DFT results

We ran HSE06 on MnTa$_{2}$V$_{3}$ in R-3m and found that its volume is 14.3 Å³/atom. When CdPb$_{5}$Se$_{3}$Te$_{3}$ in P3m1 is calculated with revTPSS, the hole mass (harmonic mean over directions) is 0.231 m_e. We ran r2SCAN on Au$_{3}$GaIn$_{2}$O$_{6}$ in C2/m (remark: without LO-TO splitting) and found that its top optical phonon is 657 cm-1. We ran B1WC on AsGa$_{3}$InP$_{3}$ in Amm2 and found that its theoretical smallest direct gap is 1.786 eV. When SZn in P6$_{3}$mc (+3% equibiaxial strain in (0001)) is calculated with r2SCAN, the lowest optical phonon at the zone centre (negative if imaginary) is 18.35 cm⁻¹, the mean electronic relative permittivity is 5.446, the long-wavelength refractive index (mean over directions) is 2.334 and the birefringence (extraordinary less ordinary index) is -0.044. Experiment gives unstrained SZn (cubic, F-43m) a refractive index of 2.3 (at 1060 nm, 298 K). Experiment gives unstrained SZn (phase not stated) an electronic permittivity of 5.1 (square of refractive index). Experiment gives unstrained SZn (wurtzite, P63mc) a size of the birefringence of 0.004 (single crystal, at 1400 nm). When AgInSc$_{6}$Zn$_{4}$ in I4/mmm is calculated with MACE-MPA-0 (machine-learned potential), the shear modulus (Hill average) is 37.27 GPa, the Young's modulus (Hill average) is 93.60 GPa, the elastic constant C11 is 130.7 GPa, the elastic constant C12 is 8.39 GPa, the elastic constant C13 is 52.76 GPa and the elastic constant C33 is 85.35 GPa. When SnTe$_{2}$ in Fdd2 is calculated with DSH, the theoretical smallest direct gap is 1.913 eV. We ran MS2 on YHfZr2N in P4/mmm and found that its density of states within about 0.2 eV of the Fermi level is 1.000 states/eV per atom. We ran BEEF-vdW on BGaNSb in Pmc2$_{1}$ and found that its volume is 17.7 Å³/atom. We ran PET-OMAD-S (machine-learned potential) on Ca$_{2}$IP in R3m and found that its energy of formation is -1.46 eV/atom. When BaF$_{4}$Sr in P4/mmm is calculated with SevenNet-l3i5 (machine-learned potential), the energy of formation is -3.94 eV/atom. When TaBiO5 in C2/c is calculated with PET-OMat-S (machine-learned potential), the lowest optical phonon at the zone centre (negative if imaginary) is 26.06 cm⁻¹. When moncheite (PtTe$_{2}$) is calculated with r2SCAN, the volume is 25.9 Å³/atom. Experiment gives PtTe2 (P-3m1) a volume of 24.43 Å³/atom (diffraction). When LiNaNb$_{2}$O$_{6}$ in R3 is calculated with PBEsol, the highest zone-centre vibration of the computed cell is 781.2 cm⁻¹ and the energy of mixing from LiNbO3 and NaNbO3 in the R-3 structure is 8.952 meV/atom. When MgZn3S2Te2 in C2 is calculated with r2SCAN, the static permittivity is 9.3. When Ba$_{2}$CaSb$_{2}$Sc in P-4m2 is calculated with HISS, the theoretical band gap is 0.00 eV.